How well do first-principles methods describe P4Se5 (Pna21)?

Volume: expt.: 26.48 Å³/atom (diffraction) | calculated: r²SCAN+D4 26.99 Å³/atom; HSE06+D3 24.76 Å³/atom